Computed values

cesium hexachlorotitanate (Fm3̄m), applied [110]–[001] shear of +2.25% by r2SCANh → calculated band gap 3.40 eV; vs measured: Cs2TiCl6 (Fm-3m): optical gap = 2.54 eV (film, optical absorption onset)
In₃GaP₄ (I422) by GGA-PBEsol → calculated band gap 0.00 eV; vs measured: In0.75Ga0.25P (P63mc): band gap = 1.6 eV (nanostructure, 10 K, photoluminescence assigned to band-to-band emission)
TaNbO₅ (Pm) by GGA-PBE → calculated band gap 1.74 eV
Hg₆TeS₂Se₃ (Cm), at the lattice parameters of Pb₆TeS₂Se₃ by GGA-PBE → calculated band gap 0.00 eV
SnSiGe₂O₈ (P1̄), (001) biaxial strain, ε = +1% by HSE06@PBE → calculated band gap 3.62 eV
CuGeAl2S5 (P3m1) by LDA → calculated band gap 0.00 eV
NbReB (Fmmm), +3% [001] uniaxial strain by GGA-PBE → calculated band gap 0.00 eV
zinc-blende AlP (F-43m), -0.8% biaxial strain in the (111) plane by HSE → calculated band gap 2.32 eV; vs measured: unstrained AlP (F-43m): band gap = 2.43 eV